optB88-vdW predicts that trigonal CaMg2Bi2 (P-3m1) has a cell parameter a of 4.759 Å and a lattice parameter c of 7.665 Å. When it is measured, a = 4.733, c = 7.678 Å (CaAl2Si2 type, trigonal, 300 K, neutron powder diffraction).
LDA gives hexagonal rhenium diboride (P6_3/mmc) a ΔEf of -0.46 eV per atom.
HSEsol predicts that spinel nickel chromite (Fd-3m) (remark: in its own antiferromagnetic order) has a magnetic moment of 0.00 μB/atom. In the lab, it shows a saturation moment per atom of 0.0457 μB (spinel).
vdW-DF2 predicts that monoclinic Cs2SnP2Se6 (P2_1/c) has a ΔEf of -0.61 eV per atom.
vdW-DF2 predicts that marcasite-type ruthenium diantimonide has a volume of 24.3 Å³/atom. Experiment gives RuSb2 (Pnnm) a volume of 21.05 Å³/atom (diffraction).
r2SCAN+D3 predicts that orthorhombic Rb3Ti3O(PO4)3(P2O7) (Pca2_1) has a cell parameter a of 18.247 Å, a b-axis length of 6.303 Å and a lattice parameter c of 14.776 Å. In experiments on Rb3Ti3O(PO4)3(P2O7) (Pca21), a = 18.297, b = 6.304, c = 14.794 Å (orthorhombic, single crystal, 296.15 K, single-crystal XRD, on the paper's own axes).
PBE gives tetragonal Cs2Hg6S7 (P4_2nm) a volume of 29.2 Å³/atom. As measured, it has a volume of 27.62 Å³/atom (215 K, diffraction).
DD-RSH-CAM with spin-orbit coupling gives trigonal SrBi2O6 (P-31m) (on the r2SCAN structure) a calculated band gap of 4.07 eV. Experiment gives it an optical gap of 2.0 eV (diffuse reflectance).
AM05 gives chalcopyrite magnesium silicon phosphide (I-42d) a ΔEf of -0.40 eV per atom.
revTPSS predicts that hexagonal calcium fluoride phosphate (P6_3/m) has a ΔEf of -3.04 eV per atom. Experimentally, it has a formation enthalpy of -13744 kJ/mol for Ca10(PO4)6F2, or -3.3916 eV/atom (apatite, 298.15 K).
revPBE predicts that B1 potassium iodide has a calculated band gap of 3.95 eV. As measured, it has a band gap of 6.2 eV (rocksalt).
HSE06+D3 predicts that rock-salt cesium fluoride (Fm-3m) (remark: of the electrons alone, at long wavelengths) has a refractive index n of 1.50 and a n_max − n_min of 0.000. When CsF (Fm-3m) is measured, the refractive index is 1.478 (291 K).
PBE0 predicts that C15 Laves phase CeIr2 has a volume of 18.6 Å³/atom.
r²SCAN predicts that orthorhombic iron diselenide has a longitudinal acoustic velocity (vL) of 6.02 km s⁻¹, a shear wave velocity of 3.76 km s⁻¹ and a TD of 483 K. When it is measured, the Debye temperature is 366 K (calorimetric).
SCAN predicts that cubic sodium sulfide has a cell parameter a of 6.466 Å. In experiments on it, a = 6.526 Å (antifluorite).
LAK predicts that cubic rubidium hexabromotellurate has a cell parameter a of 10.833 Å. In experiments on it, a = 10.713 Å (X-ray diffraction).
OFR2 gives monoclinic sodium hexafluoroaluminate (P2_1/c) a volume of 11.5 Å³/atom. As measured, it has a volume of 11.72 Å³/atom (diffraction).
HSEsol gives CePO4 (P21/c) a magnetic moment of 0.17 μB/atom.
BEEF-vdW gives zircon-type bismuth vanadate a calculated smallest direct gap of 2.77 eV.
MS2 predicts that Ni3Sn-type Mg0.75Cd0.25 has a cell parameter a of 6.235 Å and a lattice parameter c of 5.049 Å. Measurements on it find a = 6.26, c = 5.07 Å (DO19).
revTPSS predicts that CsCl-type LaMg has a cell parameter a of 3.935 Å. Experiment gives it a = 3.965 Å (CsCl type, 298 K).
optB88-vdW gives rhombohedral barium orthovanadate (R-3m) a calculated band gap of 3.70 eV. Experiment gives Ba3V2O8 (R-3m) a band gap of 3.8 eV (powder, diffuse reflectance).
r²SCAN gives tetragonal zirconium silicon sulfide (P4/nmm) (remark: the same as without the splitting, since it is a metal in r²SCAN) a highest phonon frequency as q → 0 including the nonanalytic term of 344 1/cm.
r2SCAN0 gives La2Ti2O7 (P21) a ΔEf of -3.73 eV per atom.